Calculated properties

Task: estimate the HSE03+SOC result for hexagonal FrYO2 (space group P63/mmc) (remark: without LO-TO splitting).
Answer: highest zone-center phonon 494 cm⁻¹

Task: estimate the MACE-MPA-0 (machine-learned potential) result for CuAgGeS2Te (space group P1).
Answer: highest zone-centre vibration of the computed cell 316.9 cm⁻¹ and energy of mixing from Ag2GeS2Te and Cu2GeS2Te in the Imm2 structure -1.324 meV/atom

Task: estimate the HSE result for HfTaMo2 (space group P4/mmm).
Answer: density of states within about 0.2 eV of the Fermi level 1.049 states/eV per atom and mean Fermi velocity 5.148 10⁵ m/s

Task: estimate the GGA-PBEsol result for tetragonal MoPdNi2Ge2 (space group P4mm) (-1% axial strain in the [001] direction).
Answer: volume 13 Å³ per atom

Q: What does GGA-PBEsol give for trigonal B3P2Sb (space group P3m1) (+0.75% equibiaxial strain in (0001))?
A: The theoretical smallest direct gap is 1.476 eV.

Q: What does r²SCAN give for Cu2Ga2SeTe3 (space group C2) (-3.6% biaxial strain in the (001) plane, other dimensions held) (remark: without LO-TO splitting)?
A: The highest zone-center phonon is 251 cm⁻¹.

Q: What does PET-OMAD-S (machine-learned potential) give for tetragonal AuLiCu2 (space group P4/mmm) (remark: without LO-TO splitting)?
A: The highest zone-center phonon is 418 cm⁻¹.

Q: What does r²SCAN give for orthorhombic V2CoSi2 (space group Immm)?
A: The volume is 12 Å³ per atom.

Q: What does HSE give for cubic SrZn2In (space group F-43m) (with the lattice vectors of SrMg2In)?
A: The density of states within about 0.2 eV of the Fermi level is 0.458 states/eV per atom.

Task: estimate the HSE result for monoclinic ordered ZnS0.6Te0.4 (space group C2) (-1.5% axial strain in the [010] direction).
Answer: longest distance from Zn to its first shell of neighbours 2.634 Å and mean transverse strain 0.548 %

Q: What does vdW-DF3-opt2 give for LaScO3 (space group P-6m2)?
A: The volume is 19 Å³ per atom.
In experiments on LaScO3 (Pnma), the volume is 13.31 Å³/atom (diffraction).

Task: estimate the r²SCAN result for monoclinic Ge2BiSbS5 (space group Cm).
Answer: volume 25 Å³ per atom

Task: estimate the GGA-PBEsol result for rhombohedral ordered K0.5Na0.5F (space group R-3m).
Answer: theoretical smallest direct gap 3.884 eV

Task: estimate the PBEsol+DMFT result for cubic IrRhCdGa (space group F-43m).
Answer: largest lasting moment of a d shell in the paramagnet 0.047 μB, largest instantaneous moment of a d shell 1.135 μB and mass enhancement of the quasiparticles 1.067

Q: What does r²SCAN give for Sc2TeSe3 (space group P1)?
A: The density is 4.794 g/cm³, the mean distance to the nearest neighbour is 2.632 Å, the lattice constant a is 6.740 Å, the lattice constant b is 6.799 Å, the lattice constant c is 7.598 Å and the mean distance from Se to its nearest neighbour is 2.570 Å.

Q: What does HSE give for SrVO2 (space group R-3m) (remark: not the ground state)?
A: The largest spin moment on one atom is 2.429 μB.